DFT results

formula; symmetry; method; mean atomic volume [Å^3/atom]; experiment
BaSr3Mn4O12; P-6m2; r²SCAN+U; 12.0; -
CaLu3HfN5; Cm; r²SCAN; 13.2; -
alpha-lithamide; -; PBE; 8.2; volume = 8.13 Å³/atom (diffraction)
La2OSe2; P21/c; HSE06; 24.6; -
BaFeNS; Cmcm; r²SCAN+rVV10; 19.4; -
ThGeF8; Cm; r²SCAN+rVV10; 14.9; -
MgRhF6; R-3; r²SCAN; 12.2; -
Ti4MoB2As; I4/mcm; r²SCAN; 13.2; -
GdPaPt2; P21/m; r²SCAN; 22.7; -
K2Ca3Ge8; R-3m; r²SCAN; 32.7; -
YRhBi; Pnma; r²SCAN; 22.4; -
hexagonal Cs2NaGaF6; -; r²SCAN; 16.9; -